First-principles data

| Compound | Space group | System | experiment | Functional | Remark | Result |
|---|---|---|---|---|---|---|
| tungsten tantalum carbide WTaC₂ | Pmm2, No. 25 | - | - | r²SCAN | - | volumetric mass density 14.77 g cm⁻³; mean NN distance 2.213 Å; lattice parameter a 2.852 Å; cell length b 2.975 Å; unit cell dimension c 5.152 Å; average distance from the Ta site to its 6 nearest neighbors 2.254 Å |
| intermetallic Fe₄Ir | I4/m, No. 87 | ε_[110] = +3%, uniaxial | - | vdW-DF-C09 | - | calculated bandgap 0.00 eV |
| magnesium lanthanum nickel antimonide MgLaNi₂Sb₂ | P-3m1, No. 164 | with the lattice vectors of MgLaNi₂As₂ | - | HSE | - | softest optical mode frequency at q = 0 (negative if unstable) 104.8 cm⁻¹ |
| intermetallic Fe₂Al₃ | P-3m1, No. 164 | with the lattice vectors of Fe₂Ga₃ | - | HSE | without LO-TO splitting | top zone-centre optical mode 377 cm⁻¹ |
| SrSn₂Br₅Cl | Cm, No. 8 | with the lattice vectors of SrPb₂Br₅Cl | - | r²SCAN | - | softest optical mode frequency at q = 0 (negative if unstable) -49.47 cm⁻¹; ε_∞ (isotropic average) 4.028; direction-averaged n(0) 2.007 |
| intermetallic NiCuIn₄ | P4/mmm, No. 123 | P = 1.5 GPa | - | PET-MAD-S 1.6 (machine-learned potential) | without LO-TO splitting | top zone-centre optical mode 189 cm⁻¹ |
| Ca4Po3Te | Pm-3m | - | - | PET-MAD-S 1.6 (machine-learned potential) | - | bulk elastic modulus 39 GPa |
| intermetallic IrCu₃ | Pm-3m, No. 221 | - | - | HSE | - | ΔE_f 0.16 eV atom⁻¹ |
| ZnS | P3m1 | +1% biaxial strain in the (10-10) plane | unstrained ZnS (P63mc): volume = 19.81 Å³/atom (diffraction) | r²SCAN+D3(BJ)-ATM | - | cell volume per atom 19.6 Å³/atom |
| cobalt aluminum germanide Co₂AlGe₂ | P-3m1, No. 164 | +2% isotropic strain within the (0001) plane | - | vdW-DF2 | - | cell volume per atom 15.3 Å³/atom |
| Ga₄As₃Bi | P-43m, No. 215 | - | - | r²SCAN | without LO-TO splitting | top zone-centre optical mode 245 cm⁻¹ |
| intermetallic SrAgZn₂Ga | Imm2, No. 44 | - | - | GGA-PBEsol | - | cell volume per atom 20.4 Å³/atom |
| quartz-type GeO₂ | - | ε_[1-100] = +1.6%, uniaxial | unstrained GeO2 (P42/mnm): electronic permittivity = 4.1 (in the basal plane); unstrained GeO2 (quartz, P3121): refractive index = 1.735 | r²SCAN | - | softest optical mode frequency at q = 0 (negative if unstable) 117.6 cm⁻¹; ε_∞ (isotropic average) 2.936; direction-averaged n(0) 1.714 |
| RbBrCl₂ | R-3m, No. 166 | - | - | GGA-PBEsol | - | direction-averaged hole mass m_h (harmonic mean) 1.792 m_e; Voigt–Reuss–Hill shear modulus 6.13 GPa; modulus of elasticity (Hill average) 15.96 GPa; elastic tensor component C11 22.21 GPa; elastic tensor component C12 10.91 GPa |
| LuHBr₂ | P6₃/mmc, No. 194 | - | - | BEEF-vdW | - | ΔE_f -1.55 eV atom⁻¹ |
| La₆As₃PSe₂ | C2, No. 5 | - | - | optB88-vdW | doubtful: it includes the strain energy of another functional's geometry | ΔE_f -1.84 eV atom⁻¹ |
| Ta₂GeC | P6₃/mmc, No. 194 | - | - | PET-OMat-S (machine-learned potential) | - | Voigt–Reuss–Hill shear modulus 107.9 GPa; modulus of elasticity (Hill average) 275.8 GPa; elastic tensor component C11 310.9 GPa; elastic tensor component C12 132.9 GPa; elastic tensor component C13 158.4 GPa; elastic tensor component C33 352.6 GPa |
| Ga₂Al₅P₄Sb₃ | R3m, No. 160 | +4.5% isotropic strain within the (11-20) plane | - | SevenNet-l3i5 (machine-learned potential) | - | cell volume per atom 25.9 Å³/atom |
| ZrPtS₃Te | P3m1, No. 156 | - | - | v2-sregTM | - | calculated E_g (direct) 0.681 eV |
| SnSiO4 | Pnc2 | - | - | r²SCAN | without LO-TO splitting | top zone-centre optical mode 837 cm⁻¹ |
| palladium telluride PdTe₅ | Cmmm, No. 65 | P = 1.5 GPa | - | HSE | - | calculated bandgap 0.00 eV |
| calcium tungsten oxide CaWO₄ | I4₁/a, No. 88 | ε_[001] = +1.5%, uniaxial | unstrained CaWO4 (I41/a): volume = 13.03 Å³/atom (diffraction) | HSE | - | cell volume per atom 13.3 Å³/atom |
| RbHgF | P4/nmm | - | - | PET-MAD-S 1.6 (machine-learned potential) | - | ΔE_f -1.84 eV atom⁻¹ |
| strontium magnesium silver silicide SrMgAg₂Si₂ | P-3m1, No. 164 | - | - | HSEsol | - | softest optical mode frequency at q = 0 (negative if unstable) 71.36 cm⁻¹ |